Calculated properties

Crystal & Space group & System & Theory & Remark & Result & lab value \\
\hline
MnRuCo2Pb2 & P-3m1 & +1.5% uniaxial strain along [1-100] & PET-OMat-S (machine-learned potential) & - & energy relative to the unstrained cell 1.337 meV/atom; uniaxial stress, positive in tension 1.767 GPa & - \\
CdAl2O4 & Pnma & - & DFT (PBE) & - & volume 10.9 Å³/atom & - \\
C15 HfV2 & Fd-3m & +2% biaxial strain in the (001) plane, other dimensions held & DFT (PBEsol) & - & calculated band gap 0.00 eV & unstrained HfV2 (C15 Laves (MgCu2 type), Fd-3m): band gap = 0 eV (a metal, no gap) \\
CaBi3 & Pm-3m & - & WC & - & bulk modulus 51 GPa & - \\
layered LiO2Ti & - & -0.8% [1-100] uniaxial strain & PET-MAD-S 1.6 (machine-learned potential) & - & volume 8.9 Å³/atom & - \\
AlAs2In2P & I-4m2, #119 & - & DFT (PBE) & - & bulk modulus 58 GPa & - \\
CoSe2 & Pa-3 & on the lattice of CoTe2 & HSE06 hybrid DFT & - & largest spin moment on one atom 1.462 μB & - \\
ordered Ga0.5Al0.5N & P3m1, #156 & - & DFT (PBEsol) & - & hole mass (harmonic mean over directions) 0.662 m_e & - \\
ThTi2O6 & C2/m & +3% uniaxial strain along [001] & r2SCAN meta-GGA & - & longest distance from Th to its first shell of neighbours 2.405 Å; mean transverse strain -0.657 % & - \\
Hg2MgSe6Zn3 & Cc, #9 & - & DFT (PBE) & - & hole mass (harmonic mean over directions) 0.169 m_e & - \\
wurtzite AsGa & P6_3mc, #186 & - & PET-OMAD-S (machine-learned potential) & - & shear modulus (Hill average) 36.73 GPa; Young's modulus (Hill average) 92.73 GPa; energy relative to the zinc blende structure 3.83 meV/atom; Poisson's ratio (Hill average) 0.262; Vickers hardness (empirical estimate) 5.546 GPa; longitudinal speed of sound in a polycrystal 4.643 km/s & AsGa (F-43m): shear modulus = 46.6 GPa, Young's modulus = 117 GPa, Poisson's ratio = 0.244 (isotropic average of measured elastic constants), longitudinal speed of sound = 5.2 km/s (293 K); AsGa (phase not stated): Knoop hardness = 7.35 GPa (single crystal, 25 g indentation load) \\
ordered Zr0.5Ti0.5VO4 & C222, #21 & -1% [100] uniaxial strain & PET-OMat-S (machine-learned potential) & - & energy relative to the unstrained cell 0.520 meV/atom; uniaxial stress, positive in tension -1.352 GPa & - \\
Hf2ZrTiS8 & P2/m & +2.25% shear strain between [010] and [001] & PET-OMAD-S+D3(BJ) (machine-learned potential) & - & energy relative to the unstrained cell 0.647 meV/atom; shear stress 0.468 GPa & - \\
In5Ga3Se5S3 & Pm & +1% biaxial strain in the (001) plane & PBE+D3(BJ) & - & volume 26.8 Å³/atom & - \\
InSe & - & 2D sheet, under an in-plane biaxial strain of +3% & HSE06@PBE & - & electron affinity 3.48 eV & - \\
InVSe4 & P21/c & no spin & DFT-LDA & - & volume 20.6 Å³/atom & - \\
ordered Mg0.5Zn0.5Al2O4 & F-43m, #216 & at p = 20 GPa & DFT-LDA & doubtful & hole mass (harmonic mean over directions) 1.113 m_e & - \\
face-centered cubic Hf & - & - & r2SCAN meta-GGA & - & density of states within about 0.2 eV of the Fermi level 1.345 states/eV per atom; mean Fermi velocity 4.597 10⁵ m/s; energy relative to the hcp structure 84.01 meV/atom & - \\
BaSrHf2O6 & Fm-3m & - & LDA (VWN) & doubtful & hole mass (harmonic mean over directions) 1.248 m_e & - \\
ordered GaSe0.25S0.75 & P3m1, #156 & biaxially strained by -1.6% in the (0001) plane & GW (G₀W₀@PBE) & - & calculated smallest direct gap 2.863 eV & - \\
rhombohedral Al4C3 & R-3m & +4.5% biaxial strain in the (0001) plane & revPBE & - & mean electron mass 0.29 m_e & - \\
ordered Ba0.5Ca0.5HfO3 & P4/mmm, #123 & - & PW91 & - & mean electron mass 0.49 m_e & - \\
ordered LaTa0.5Nb0.5O4 & P2, #3 & in the Lu2TaNbO8 lattice & LAK & - & hole mass (harmonic mean over directions) 1.198 m_e & - \\
O4SbSc & I-4, #82 & - & r2SCAN meta-GGA & - & volume 26.6 Å³/atom & - \\